First-principles data

We ran r2SCAN+rVV10 on In4As2S3 in #36 and found that its cell volume per atom is 25.5 Å³ per atom.
We ran r2SCAN meta-GGA on GaAuPd2O5 in #6 and found that its cell volume per atom is 12.8 Å³ per atom.
We ran r2SCAN+rVV10 on SnPtO in #2 and found that its cell volume per atom is 15.3 Å³ per atom.
When Zn2Ba3O5 in #11 is calculated with r2SCAN+rVV10, the cell volume per atom is 16.3 Å³ per atom.
We ran r2SCAN+rVV10 on Mn6C2N in #141 and found that its cell volume per atom is 10.7 Å³ per atom.
When V6RuTl in Pm-3 is calculated with r2SCAN meta-GGA, the cell volume per atom is 14.2 Å³ per atom.
When Sn6Rh2Ge in #12 is calculated with r2SCAN meta-GGA, the cell volume per atom is 22.2 Å³ per atom.
When SiO2 in I-42d is calculated with r2SCAN meta-GGA, the cell volume per atom is 14.9 Å³ per atom. In experiments on SiO2 (P3121), the volume is 12.62 Å³/atom (diffraction).
When B5AsN4 in #1 is calculated with r2SCAN+rVV10, the cell volume per atom is 9.8 Å³ per atom.
We ran r2SCAN+rVV10 on AlScSe3 in #11 (treated as non-magnetic) and found that its cell volume per atom is 25.3 Å³ per atom.
We ran r2SCAN meta-GGA on Co2TlS2 in #139 (treated as non-magnetic) and found that its cell volume per atom is 17.7 Å³ per atom. When Co2TlS2 (I4/mmm) is measured, the volume is 18.13 Å³/atom (diffraction).
When CoMo2B2 in #127 is calculated with r2SCAN meta-GGA, the cell volume per atom is 10.3 Å³ per atom.
When NbCu3O4 in #121 is calculated with r2SCAN meta-GGA, the cell volume per atom is 12.3 Å³ per atom.
We ran r2SCAN+rVV10 on Nb4S5 in #36 and found that its cell volume per atom is 17.2 Å³ per atom.
We ran r2SCAN+U on Mn2IrO6 in P-421m and found that its cell volume per atom is 9.8 Å³ per atom.
We ran r2SCAN+rVV10 on LaTe3 in #63 and found that its cell volume per atom is 32.3 Å³ per atom.
When NbC6 in R-3m is calculated with r2SCAN meta-GGA, the cell volume per atom is 8.9 Å³ per atom.
When MoNbCo2S6 in #12 is calculated with r2SCAN+rVV10, the cell volume per atom is 16.4 Å³ per atom.
We ran r2SCAN meta-GGA on Si3N4 in #31 (treated as non-magnetic) and found that its cell volume per atom is 10.3 Å³ per atom. In the lab, Si3N4 (P63/m) shows a volume of 10.39 Å³/atom (200 K, diffraction).
When NbO2F in #160 is calculated with r2SCAN meta-GGA, the cell volume per atom is 18.5 Å³ per atom.
When NiScAs in #216 is calculated with r2SCAN+rVV10, the cell volume per atom is 16.1 Å³ per atom.
When Ni10Co12GeB6 in #225 is calculated with r2SCAN meta-GGA, the cell volume per atom is 9.7 Å³ per atom.
We ran r2SCAN+rVV10 on MoGe3P5 in P63/mmc and found that its cell volume per atom is 19.9 Å³ per atom.
We ran r2SCAN+rVV10 on GaBiO3 in #6 and found that its cell volume per atom is 12.8 Å³ per atom.